First-principles data

| compound | symmetry | system | method | remark | result | measured |
|---|---|---|---|---|---|---|
| Ba2NiWO6 | Fm-3m | - | rVV10 | - | ΔHf -2.54 eV/atom | - |
| UB4 | P4/mbm | - | vdW-DF-cx | - | volume 9.7 Å³/atom | volume 9.96 Å³/atom (diffraction) |
| Ca₂Mg₅Si₈O₂₂(OH)₂ | No. 12 | - | revPBE+D3 | - | ΔHf -2.73 eV/atom | formation enthalpy -12302 kJ/mol (tremolite, 298 K, mostly phase equilibria) |
| calcium zinc nitride (CaZn₂N₂) | No. 164 | - | HSE | - | ΔHf -0.40 eV/atom | - |
| zircon-type gadolinium orthovanadate | - | - | r²SCAN | - | calculated Eg 3.37 eV | - |
| rhombohedral Bi2Te3 | R-3m | on the r2SCAN+rVV10 structure | r2SCAN+rVV10 with independent particles and HSE06's gap | - | ε∞ 24.7 | electronic permittivity 50 (along c) |
| scheelite-type zirconium orthogermanate | - | - | r²SCAN | - | volume 10.5 Å³/atom | volume 10.41 Å³/atom (diffraction) |
| alpha-dysprosium sesquisulfide | - | structure from r2SCAN relaxation | r2SCAN+U, with Dy³⁺ and U = 5 eV | - | calculated Eg 0.91 eV | band gap 1.77 eV (orthorhombic) |
| Rb₂ZrF₆ (rubidium hexafluorozirconate) | No. 164 | - | r²SCAN | - | highest zone-center phonon frequency with LO-TO splitting 582 cm^-1 | - |
| SrMgSnSe4 | Fdd2 | - | optB88-vdW | - | volume 29.2 Å³/atom | volume 28.47 Å³/atom (293 K, diffraction) |
| 1T-zirconium disulphide | - | - | LDA | without LO-TO splitting | highest-frequency Γ mode without LO–TO splitting 326 cm^-1 | highest zone-centre phonon 332.7 cm⁻¹ (1T trigonal (phase I), powder, Raman scattering) |
| Na2B8O13 | P21/c | - | r2SCANh | - | calculated smallest valence-to-conduction band separation at the same k-point 7.09 eV | - |